DFT results

Within r2SCAN+D3(BJ), Hg<sub>3</sub>Bi<sub>2</sub>S<sub>2</sub>Cl<sub>8</sub> (C2/m, No. 12) is found to have a mean atomic volume of 26.6 Å3/atom. When Hg3Bi2S2Cl8 (C2/m) is measured, the volume is 26.40 Å³/atom (293 K, diffraction).
A two-dimensional crystal of MoO<sub>2</sub>Br<sub>2</sub> was studied in PBE, where its calculated minimum vertical band gap equals 1.501 eV.
Within PBE, BaSrZr<sub>2</sub>O<sub>6</sub> (Cmmm, No. 65) is found to have a harmonic average of the effective mass of holes over crystal directions of 1.285 m0.
Al<sub>2</sub>SnO<sub>5</sub> (Pnma, No. 62) was studied in PBEsol, where its electron band mass equals 0.35 m0.
GaN (P-6m2, No. 187) was studied in HSE06, where its calculated energy gap equals 2.43 eV. In the lab, GaN (wurtzite, P63mc) shows a band gap of 3.42 eV (300 K).
Within PBEsol, PbZn4Se5 (I4/mmm) (at 6 GPa) is found to have an a-axis lattice constant of 3.814 Å, a lattice parameter c of 26.32 Å, a calculated density of 7.489 g/cm³, a ⟨d<sub>NN</sub>⟩ of 2.548 Å, a shortest bond length from Se to its first coordination sphere of 2.500 Å and a maximum distance from Se to its first-shell neighbors of 2.832 Å.
Within r2SCAN, CaCd<sub>2</sub>Sb<sub>2</sub> (P-3m1, No. 164) is found to have a mean atomic volume of 29.0 Å3/atom. Experimentally, it has a volume of 28.44 Å³/atom (diffraction).
ThO<sub>2</sub> (Fm-3m, No. 225) (+1.8% shear deformation between [001] and [110]) was studied in PBEsol (remark: without LO-TO splitting), where its ω<sub>max</sub>(Γ) equals 452 cm^-1. As measured, ThO2 (Fm-3m) has a highest zone-centre phonon of 466 cm⁻¹ (by Raman spectroscopy, on a single crystal).
CaCN<sub>2</sub> (R-3m, No. 166) (biaxially strained by -1% in the (0001) plane) was studied in PBEsol, where its harmonic average of the effective mass of holes over crystal directions equals 0.810 m0, its energy relative to the unstrained structure equals 1.149 meV atom⁻¹ and its half-trace of the in-plane stress tensor (compression negative) equals -1.127 GPa.
alpha-cristobalite SiO<sub>2</sub> (P4<sub>3</sub>2<sub>1</sub>2, No. 96) was studied in BKS (force field), where its mean atomic volume equals 13.2 Å3/atom. Experiment gives it a volume of 14.40 Å³/atom (338 K, diffraction).
A sheet of TiSSe was studied in PBE (remark: without LO-TO splitting), where its ω<sub>max</sub>(Γ) equals 356 cm^-1.
InGaAl2O6 (P-3m1) was studied in SCAN, where its electron band mass equals 0.30 m0.
ScTiBiAlO6 (R3) (-0.8% biaxial strain in the (0001) plane) was studied in PBEsol (remark: doubtful: the cells may differ in a second way, such as a distortion that only some of them made, so their differences needn't come from the stated change), where its mean atomic volume equals 11.4 Å3/atom.
Within PBEsol, a two-dimensional crystal of GaS (-1.5% in-plane biaxial strain) is found to have an electron affinity χ of 3.64 eV.
TiNb<sub>2</sub>N<sub>3</sub> (I4/mmm, No. 139) was studied in MACE-MPA-0 (machine-learned potential) (remark: without LO-TO splitting), where its ω<sub>max</sub>(Γ) equals 511 cm^-1.
Ga<sub>2</sub>TeSe (P3m1, No. 156) was studied in LDA, where its mean atomic volume equals 26.0 Å3/atom.
LuN (Fm-3m) (-0.8% biaxial strain in the (001) plane) was studied in PBEsol, where its calculated energy gap equals 0.00 eV. In the lab, unstrained LuN (rock-salt, Fm-3m) shows a band gap of 1.55 eV.
Ni12Sn3Sb (Pmm2) was studied in PBEsol, where its mean atomic volume equals 12.4 Å3/atom.
NiO (P42/mmc) (+2% uniaxial strain along [100]) was studied in rigid-ion Morse (force field) (remark: without LO-TO splitting), where its ω<sub>max</sub>(Γ) equals 775 cm^-1. As measured, unstrained NiO (R-3m) has a highest zone-centre phonon of 398.6 cm⁻¹ (295 K, infrared reflectivity).
Within vdW-DF-cx, Co<sub>2</sub>RhNiP<sub>2</sub> (P-62m, No. 189) (remark: doubtful) is found to have a N(E) within ~0.4 eV of E<sub>F</sub> of 0.822 states/eV per atom and a spin polarization near E<sub>F</sub> of -29.63 %.
ScAlN<sub>2</sub> (C2/m, No. 12) was studied in GW (G₀W₀@PBEsol), where its calculated energy gap equals 2.97 eV.
W<sub>3</sub>MoTe<sub>8</sub> (Pmm2, No. 25) (biaxially strained by +1.5% in the (010) plane) was studied in PBE (remark: doubtful), where its electron band mass equals 1.02 m0.
Within optB88-vdW, Sr2TiNbO6 (P4/mmm) (on the lattice of Sr2ZrNbO6) is found to have a N(E) within ~0.2 eV of E<sub>F</sub> of 0.239 states/eV per atom.
Within PBEsol, Mg2SeS (P63mc) is found to have a lowest zone-centre optic mode frequency (negative when imaginary) of 41.38 cm^-1, an average high-frequency dielectric constant of 4.440, a static refractive index n(0) averaged over directions of 2.107 and a n<sub>e</sub> − n<sub>o</sub> of 0.017.